r2SCAN+rVV10 predicts that hexagonal Cu5InSe4 [P63/mmc] has a volume of 19.4 A^3/atom.

r2SCAN+rVV10 gives orthorhombic Sr5Bi6NiO12Br6 [Amm2] a volume of 20.2 A^3/atom.

DFT-r2SCAN gives monoclinic CaMg3Cd2Bi2Sb2 [P2/m] a volume of 28.5 A^3/atom.

r2SCAN+U gives rhombohedral FeAlCr2O6 [R3] a volume of 9.5 A^3/atom.

r2SCAN+rVV10 gives monoclinic CrP2N5 [C2/c] a volume of 13.4 A^3/atom.

DFT-r2SCAN gives tetragonal NbIn5Al [P4/mbm] a volume of 24.4 A^3/atom.

DFT-r2SCAN gives tetragonal MgHfN2 [I41/amd] a volume of 11.2 A^3/atom.

r2SCAN+rVV10 predicts that TiRu2P3 [P21/c] (no spin) has a volume of 13.8 A^3/atom.

DFT-r2SCAN predicts that orthorhombic Hf3MoN6 [Cmc21] has a volume of 12.1 A^3/atom.

r2SCAN+rVV10 predicts that tetragonal Mg2CoSe3 [P4/nmm] has a volume of 19.8 A^3/atom.

DFT-r2SCAN predicts that Li2MgCdHfO5 [P1] has a volume of 10.4 A^3/atom.

Measurements on CuSiO3 (R-3) find a volume of 15.50 Å³/atom (diffraction). r2SCAN+U+rVV10 predicts that orthorhombic CuSiO3 (copper(II) metasilicate) [Pnma] has a volume of 10.2 A^3/atom.